{"formula": "SnBiTe3", "sg": "#148", "xc": "rev-vdW-DF2", "energy of formation [eV/atom]": -0.16}
{"formula": "IrHgS4", "sg": "#10", "xc": "rev-vdW-DF2", "density of states within about 0.2 eV of the Fermi level [states/eV per atom]": 0.449}
{"formula": "Sc3Au4", "sg": "#139", "case": "fixed Sc3Cu4 cell", "xc": "DFT (r2SCAN)", "mean distance to the nearest neighbour [Å]": 2.693, "mean distance from the Au site to its first shell of neighbours [Å]": 2.874}
{"formula": "Ba3ZnS4", "sg": "#167", "xc": "SG4", "theoretical smallest direct gap [eV]": 1.926}
{"formula": "Pb2MgSeTe2", "sg": "#139", "xc": "DFT (r2SCAN)", "energy of formation [eV/atom]": -0.68}
{"formula": "Y2FeCoGe4", "sg": "#1", "xc": "N12", "remark": "doubtful: it includes the strain energy of another functional's geometry", "energy of formation [eV/atom]": -0.72}
{"formula": "TiMnFePt", "sg": "Pmmm", "case": "+2.4% uniaxial strain along [001]", "xc": "DFT (PBEsol)", "lattice constant a [Å]": 3.348, "lattice constant b [Å]": 3.922, "lattice constant c [Å]": 4.070, "density [g/cm³]": 10.99, "mean distance to the nearest neighbour [Å]": 2.578, "shortest distance from Fe to its first shell of neighbours [Å]": 2.578}
{"formula": "Hf4Ti2SiGe3", "sg": "#38", "case": "uniaxial strain ∥ [100]: +2.4%, transverse dimensions constant", "xc": "SOGGA", "density of states within about 0.2 eV of the Fermi level [states/eV per atom]": 0.877, "energy relative to the unstrained cell [meV/atom]": 7.002, "uniaxial stress, positive in tension [GPa]": 5.402}
{"formula": "Fe5SbAs3", "sg": "#44", "case": "+4.5% shear deformation between [001] and [100]", "xc": "hybrid DFT (HSE06)", "net moment [μB/atom]": 1.38}
{"formula": "Cu4P3Te4", "sg": "#2", "xc": "M08-SO", "theoretical smallest direct gap [eV]": 3.276}
{"formula": "GePtO4", "sg": "#109", "xc": "TM", "mean electron mass [m_e]": 0.44}
{"formula": "fcc Ir", "sg": "Fm-3m", "case": "-3% biaxial strain in the (110) plane", "xc": "PET-OMAD-S (machine-learned potential)", "volume [Å³/atom]": 13.5, "experimental value": "unstrained Ir (Fm-3m): volume = 14.15 Å³/atom (diffraction)"}
{"formula": "Ta4Ru2CoCu", "sg": "#38", "xc": "DFT (PBEsol)", "volume [Å³/atom]": 14.8}
{"formula": "AgNi2IO6", "sg": "#146", "case": "under biaxial strain of -1% in the (0001) plane", "xc": "DFT (PBEsol)", "remark": "not the ground state", "net moment [μB/atom]": 0.40}
{"formula": "MgCo2BiO6", "sg": "#146", "case": "under 4 GPa", "xc": "DFT (PBEsol)", "volume [Å³/atom]": 9.8}
{"formula": "wurtzstannite copper zinc tin sulphide", "case": "under 12 GPa", "xc": "DFT (PBEsol)", "median energy of the optical transitions [eV]": 4.647}
{"formula": "K2AgAuS2", "sg": "Ama2", "xc": "HSEsol+SOC", "theoretical band gap [eV]": 0.58}
{"formula": "LaAgO", "sg": "#129", "xc": "DFT (PBEsol)", "volume [Å³/atom]": 20.5}
{"formula": "Pd9AgBi2", "sg": "#123", "case": "under 8 GPa", "xc": "DFT (r2SCAN)", "volume [Å³/atom]": 15.8}
{"formula": "wolframite-type nickel(II) molybdate", "xc": "PET-OMat-S (machine-learned potential)", "volume [Å³/atom]": 10.9}
{"formula": "CsLiHgTe2", "sg": "I-4m2", "xc": "DFT (r2SCAN)", "elastic Debye temperature [K]": 142.9}
{"formula": "Cs2NaBi", "sg": "#194", "xc": "BEEF-vdW", "volume [Å³/atom]": 52.4}
{"formula": "AgPbSeF", "sg": "#129", "xc": "optB88-vdW", "volume [Å³/atom]": 20.9}
{"formula": "CuGaSTe", "sg": "Cc", "xc": "PET-MAD-S 1.6 (machine-learned potential)", "remark": "without LO-TO splitting", "top optical phonon [cm-1]": 312}
{"formula": "cobalt metagermanate", "sg": "#63", "xc": "hybrid DFT (HSE06)", "remark": "not the ground state", "theoretical band gap [eV]": 3.22}
{"formula": "In6WO12", "sg": "#148", "case": "+5.4% shear deformation between [1-100] and [0001]", "xc": "DFT (r2SCAN)", "hole mass (harmonic mean over directions) [m_e]": 2.468, "energy relative to the unstrained cell [meV/atom]": 9.193, "shear stress [GPa]": 4.412}
{"formula": "BaZnSi", "sg": "P63/mmc", "case": "+1.2% biaxial strain in the (10-10) plane", "xc": "DFT (r2SCAN)", "lattice constant c [Å]": 9.956, "density [g/cm³]": 4.669, "mean distance to the nearest neighbour [Å]": 2.841, "shortest distance from Si to its first shell of neighbours [Å]": 2.501, "longest distance from Si to its first shell of neighbours [Å]": 2.529, "strain normal to the (10-10) plane [%]": -0.599, "experimental value": "unstrained BaZnSi (P63/mmc): a = 4.387, c = 9.683 Å (diffraction)"}
{"formula": "Zr4NiGaN2", "sg": "#187", "case": "under biaxial strain of -1.5% in the (0001) plane", "xc": "DFT (PBEsol)", "density of states within about 0.2 eV of the Fermi level [states/eV per atom]": 0.653, "energy relative to the unstrained cell [meV/atom]": 6.189, "mean in-plane stress, positive in tension [GPa]": -4.482}
{"formula": "C14H20MnN2S10", "sg": "#2", "xc": "rVV10", "remark": "doubtful", "hole mass (harmonic mean over directions) [m_e]": 3.002}
{"formula": "perfluoromethane", "sg": "#36", "case": "under 2 GPa", "xc": "r2SCAN+D3(BJ)", "mean electron mass [m_e]": 0.66}
{"formula": "CrCu2", "sg": "#139", "case": "fixed CrAu2 cell", "xc": "DFT (PBEsol)", "net moment [μB/atom]": 0.00}
{"formula": "SrCaTi2O6", "sg": "#123", "xc": "DFT (LDA)", "remark": "doubtful: it includes the strain energy of another functional's geometry", "energy of formation [eV/atom]": -3.67}